{"formula": "Tl2Ho5In(AsO4)8", "sg": "Pmm2", "xc": "r2SCAN+rVV10", "remark": "4f levels left out", "calculated VBM–CBM gap [eV]": 2.76}
{"formula": "Al₂MgGeP₄(010)", "sg": "No. 31", "xc": "r²SCAN", "E_surf [J m⁻²]": 0.77}
{"formula": "RhCa₁₆Cs₁₅I₁₆Br₃₂", "sg": "No. 8", "xc": "r2SCAN0", "ρ [g/cm3]": 3.87}
{"formula": "AlMgSr₂B₃O₉", "sg": "No. 176", "xc": "r²SCAN", "net magnetization [μB per atom]": 0.00}
{"formula": "Ir₆Sr₂KSi₆", "sg": "No. 69", "xc": "r²SCAN", "net magnetization [μB per atom]": 0.00}
{"formula": "Th₂MnN₃", "sg": "No. 71", "xc": "r2SCAN+rVV10", "enthalpy of formation [eV per atom]": -1.64}
{"formula": "K16Cd8Te15", "sg": "P1", "xc": "r²SCAN", "ion-clamped dielectric constant (r²SCAN)": 4.69}
{"formula": "YLuSeS", "sg": "No. 160", "xc": "GGA-PBEsol", "bulk modulus B [GPa]": 97}
{"formula": "MgNiTa4O12", "sg": "Cmmm", "xc": "PBE0", "ρ [g/cm3]": 8.12, "formation energy with respect to competing phases [meV per atom]": 1}
{"formula": "ZnNiLi₂Sb₂(101)", "sg": "No. 122", "xc": "r²SCAN", "remark": "on the first side of (101), with the saddle 0.46 eV below the gas", "energy barrier for dissociating gaseous H₂ on the surface (r²SCAN) [eV]": 0}
{"formula": "Hf13Ta3N16", "sg": "Pm-3m", "xc": "r²SCAN", "net magnetization [μB per atom]": 0.00}
{"formula": "Sc₄As₂S₃", "sg": "No. 164", "xc": "r2SCAN+rVV10", "net magnetization [μB per atom]": 0.00}
{"formula": "W₂Ta₂Cu₂O₁₁Te₂", "sg": "No. 139", "xc": "r²SCAN", "bulk modulus B [GPa]": 70}
{"formula": "Cu₃O₂(11-20)", "sg": "No. 166", "xc": "r²SCAN", "H adsorption energy (r2SCAN) [eV]": -0.72}
{"formula": "Sn₂Zn₃Na₂S₈", "sg": "No. 7", "xc": "r²SCAN", "net magnetization [μB per atom]": 0.00}
{"formula": "Zr8O2N3", "sg": "C2/m", "xc": "r²SCAN", "net magnetization [μB per atom]": 0.00}
{"formula": "BaAgCuGeS4", "sg": "I-4", "xc": "an optimally tuned hybrid (PBE-based)", "tuned short-range exact-exchange mixing parameter [%]": 28.4, "spatial spread of the Wannier orbital on which the hybrid functional is tuned [Å²]": 2.35}
{"formula": "GaBa₃NaAs₂Te₂", "sg": "No. 14", "xc": "HSE", "calculated VBM–CBM gap [eV]": 1.63}
{"formula": "rocksaline WMgN₂", "xc": "r²SCAN", "net magnetization [μB per atom]": 0.00}
{"formula": "Al₂MoWLiB₂", "sg": "No. 63", "xc": "r²SCAN", "calculated VBM–CBM gap [eV]": 0.00}
{"formula": "Bi₇La₈IO₃₂", "sg": "No. 1", "xc": "r²SCAN", "cell volume per atom [Å^3/atom]": 15.0}
{"formula": "Ti₅ScN₄", "sg": "No. 47", "xc": "r²SCAN", "enthalpy of formation [eV per atom]": -1.69}
{"formula": "As₄Se₃", "sg": "No. 62", "xc": "HSE", "calculated minimum direct band gap [eV]": 2.03, "calculated fundamental gap including spin–orbit effects [eV]": 2.03}
{"formula": "zircon-type HfSiO₄", "xc": "r2SCAN+rVV10", "bulk modulus B [GPa]": 243}
{"formula": "WBS₄", "sg": "No. 4", "xc": "HSE06+D3", "net magnetization [μB per atom]": 0.00}
{"formula": "Mo8Tc16AlSi7H", "sg": "Cm", "case": "no spin", "xc": "r²SCAN", "cell volume per atom [Å^3/atom]": 13.6}
{"formula": "GaMoB", "sg": "No. 63", "xc": "r²SCAN", "cell volume per atom [Å^3/atom]": 11.6}
{"formula": "Ca6Mg2Sb2Te5", "sg": "R-3m", "xc": "r2SCAN+rVV10", "enthalpy of formation [eV per atom]": -1.57}
{"formula": "NaSi", "sg": "No. 137", "xc": "r2SCAN+rVV10", "cell volume per atom [Å^3/atom]": 23.2, "experiment": "NaSi (C2/c): volume = 24.23 Å³/atom (293 K, diffraction)"}
{"formula": "BAs", "sg": "P63mc", "case": "(21-30) surface", "xc": "r2SCAN+rVV10", "E_surf [J m⁻²]": 1.75}
{"formula": "MoSb₂S", "sg": "No. 2", "xc": "r²SCAN", "ρ [g/cm3]": 6.31, "formation energy with respect to competing phases [meV per atom]": -24, "cohesive energy [eV per atom]": 3.82, "electronic density of states at the Fermi level N(EF) [per eV per atom]": 0.20}
{"formula": "Al₁₇Ir₁₉Si₂₅", "sg": "No. 119", "case": "neutral Ir monovacancy (V(Ir))", "xc": "r²SCAN", "vacancy-induced change in total magnetic moment [μB]": 0.00}